First-principles data

| Formula | Symmetry | Case | Functional | Remark | Result | expt. |
|---|---|---|---|---|---|---|
| InGa4P2As3 | Imm2 | -4.5% biaxial strain in the (001) plane, other dimensions held | r²SCAN | - | hole conductivity effective mass (directional harmonic mean) 0.198 mₑ; total energy per atom referenced to zero strain 55.16 meV atom⁻¹; mean in-plane stress (negative in compression) -9.401 GPa | - |
| SbCl5 | P6_3/mmc | 1.5 GPa | rev-vdW-DF2 | doubtful | hole conductivity effective mass (directional harmonic mean) 3.163 mₑ | - |
| NiPS3 | C2/m | uniaxial strain ε = +2% along [100] | r2SCAN+rVV10 | - | hole conductivity effective mass (directional harmonic mean) 0.973 mₑ; max. atomic spin moment ms 1.365 Bohr magnetons; total energy per atom referenced to zero strain 3.087 meV atom⁻¹; uniaxial tensile stress (negative in compression) 2.748 GPa | unstrained NiPS3 (monoclinic layered honeycomb, C2/m): ordered moment = 1.05 μB (for Ni, quoted from earlier experiment) |
| C10H8Br2Cl2N2Pd | P-1 | 1 GPa | TASK | doubtful | hole conductivity effective mass (directional harmonic mean) 5.766 mₑ | - |
| ScTlS2 | R-3m | - | r²SCAN | - | hole conductivity effective mass (directional harmonic mean) 0.337 mₑ | - |
| CrO | P4_2/mmc | -0.8% (001) biaxial strain | r²SCAN | doubtful | hole conductivity effective mass (directional harmonic mean) 3.666 mₑ | - |
| C8H26Al2N4 | P-1 | +1% (001) biaxial strain | rVV10 | doubtful | hole conductivity effective mass (directional harmonic mean) 3.172 mₑ | - |
| C6H14O5 | C2 | at 6 GPa | r2SCAN+D3(BJ) | doubtful | hole conductivity effective mass (directional harmonic mean) 1.798 mₑ | - |
| CsLaS2 | R-3m | - | TASK | doubtful | hole conductivity effective mass (directional harmonic mean) 1.197 mₑ | - |
| Ag2InBiI6 | R3 | in the K2InBiI6 lattice | r²SCAN | - | hole conductivity effective mass (directional harmonic mean) 0.685 mₑ | - |
| Li5PO | P4/mmm | - | OFR2 | - | hole conductivity effective mass (directional harmonic mean) 0.400 mₑ | - |
| Rb4CdZnSn2 | C2/m | - | PBEsol | doubtful: the gap is so narrow that the bands may be inverted | hole conductivity effective mass (directional harmonic mean) 0.916 mₑ | - |
| LiNbRuSi | F-43m | - | r²SCAN | - | hole conductivity effective mass (directional harmonic mean) 0.589 mₑ; G_VRH 95.30 GPa; Hill-averaged Young's modulus 245.0 GPa; C11 270.6 GPa; C12 150.3 GPa | - |
| CaSnCl4 | C2/m | in the CaSnBr4 lattice | rev-vdW-DF2 | - | hole conductivity effective mass (directional harmonic mean) 1.483 mₑ; G_VRH 4.26 GPa; Hill-averaged Young's modulus 9.64 GPa; ν_VRH 0.131 | - |
| Rb2SeCl4Br2 | I4/mmm | - | r²SCAN | - | hole conductivity effective mass (directional harmonic mean) 1.521 mₑ | - |
| BaCaTi2O6 | Amm2 | +1.5% biaxial strain in the (010) plane | PBEsol | - | hole conductivity effective mass (directional harmonic mean) 1.376 mₑ; total energy per atom referenced to zero strain 4.602 meV atom⁻¹; mean in-plane stress (negative in compression) 4.242 GPa | - |
| C5H4O3 | P2_1/c | 4 GPa | vdW-DF2 | - | hole conductivity effective mass (directional harmonic mean) 6.138 mₑ | - |
| Ta2O5 | P-1 | - | GLLB-SC | doubtful | hole conductivity effective mass (directional harmonic mean) 1.235 mₑ | - |
| Bi2YS4Cl | C2/m | at 1.5 GPa | mBEEF | - | hole conductivity effective mass (directional harmonic mean) 0.884 mₑ | - |
| Cs3NbO4 | I-42m | on the lattice of Rb3NbO4 | mBJ | - | hole conductivity effective mass (directional harmonic mean) 2.485 mₑ | - |
| AuTaCl6 | R-3 | - | PBEsol | - | hole conductivity effective mass (directional harmonic mean) 0.725 mₑ | - |
| SrNiSb2O6 | R3 | in the SrPdSb2O6 lattice | r²SCAN | - | hole conductivity effective mass (directional harmonic mean) 1.326 mₑ; max. atomic spin moment ms 1.652 Bohr magnetons | - |
| RbKCdO2 | I4mm | -1.5% (001) biaxial strain | PBEsol | - | hole conductivity effective mass (directional harmonic mean) 1.895 mₑ; median of the optical transition energies 5.505 eV; total energy per atom referenced to zero strain 1.595 meV atom⁻¹; mean in-plane stress (negative in compression) -0.654 GPa | - |
| C10H3Br2Cl2IN2 | P1 | at 2 GPa | rVV10 | doubtful | hole conductivity effective mass (directional harmonic mean) 3.617 mₑ | - |
| BeHgZnCdS4 | Cm | - | BEEF-vdW | - | hole conductivity effective mass (directional harmonic mean) 0.373 mₑ | - |
| 1T-HfSe2 | - | uniaxial strain ε = +1.5% along [0001] | vdW-DF2 | - | hole conductivity effective mass (directional harmonic mean) 0.282 mₑ; total energy per atom referenced to zero strain 0.481 meV atom⁻¹; uniaxial tensile stress (negative in compression) 0.380 GPa | - |
| ZnTe | P6422 | -3% biaxial strain in the (10-10) plane, other dimensions held | SG4 | - | hole conductivity effective mass (directional harmonic mean) 0.143 mₑ; total energy per atom referenced to zero strain 21.42 meV atom⁻¹; mean in-plane stress (negative in compression) -4.747 GPa | unstrained ZnTe (zincblende, F-43m): hole mass = 0.65 m_e (300 K) |
| Sb2MoO6 | Aea2 | - | PBEsol | doubtful | hole conductivity effective mass (directional harmonic mean) 3.359 mₑ | - |
| Sc2S3 | Fddd | 1.5 GPa | r2SCAN+D3(BJ) | - | hole conductivity effective mass (directional harmonic mean) 0.451 mₑ | - |
| GaAl4N2As3 | I-4m2 | - | r2SCAN+D3(BJ) | doubtful | hole conductivity effective mass (directional harmonic mean) 0.436 mₑ | - |
| AuCl3 | P2_1/c | 4 GPa | rev-vdW-DF2 | doubtful | hole conductivity effective mass (directional harmonic mean) 1.181 mₑ | - |
| CIN | P4/nmm | - | r2SCAN+D3(BJ) | - | hole conductivity effective mass (directional harmonic mean) 1.614 mₑ | - |